Benchmark for K2Mn2(P2O7)F2 (Pbcn)

Volume. Experiment gives 13.85 Å³/atom (diffraction). Calculations give 13.84 Å³/atom with r²SCAN+U.